sodium bismuth sulfide (Fd-3m, no. 227)
functional: HSE06 with spin-orbit coupling
calculated energy band gap: 1.68 eV
experiment: NaBiS2 (alloy, Fm-3m): band gap = 1.4 eV (nanostructure, optical absorption)

BeIn2O4 (Pnma, no. 62)
functional: G0W0 with spin-orbit coupling
calculated energy band gap: 4.11 eV

C3Ta2V2 (C2/m, no. 12)
functional: r²SCAN
calculated energy band gap: 0.00 eV

Ga16O40RhSbSn6 (P1, no. 1), start: r²SCAN
functional: GW (G0W0 from r²SCAN)
calculated energy band gap: 2.02 eV

SrPdO3 (Cmcm)
functional: HSE
calculated energy band gap: 2.13 eV

Cu2Ga2MoO16W3 (Pc, no. 7)
functional: HSE
calculated energy band gap: 1.80 eV

cadmium orthoborate (Pnnm, no. 58)
functional: HSE
calculated energy band gap: 3.23 eV

copper(I) tetrabromoaluminate (Pna2_1, no. 33)
functional: HSE
calculated energy band gap: 4.07 eV
experiment: CuAlBr4 (P-42c): optical gap = 4.39 eV (powder, diffuse reflectance onset)

BaO9Ra3Sr (P4/nmm, no. 129)
functional: HSE
calculated energy band gap: 3.93 eV

AuCu2PS4 (I-4, no. 82)
functional: HSE06+D3
calculated energy band gap: 2.03 eV

AlFe3Si2 (P4/mmm, no. 123)
functional: r²SCAN
calculated energy band gap: 0.00 eV

Rh2Si3Te3 (R-3)
functional: HSE
calculated energy band gap: 0.93 eV

F4Ge9Se16 (I-4, no. 82)
functional: r²SCAN+rVV10
calculated energy band gap: 1.99 eV

AuO56P16Si7 (P-1, no. 2)
functional: HSE
calculated energy band gap: 2.19 eV

CoSe4Zn3 (I-42m, no. 121)
functional: HSE
calculated energy band gap: 2.74 eV

AgF6GeNa (Pnn2, no. 34)
functional: HSE
calculated energy band gap: 5.00 eV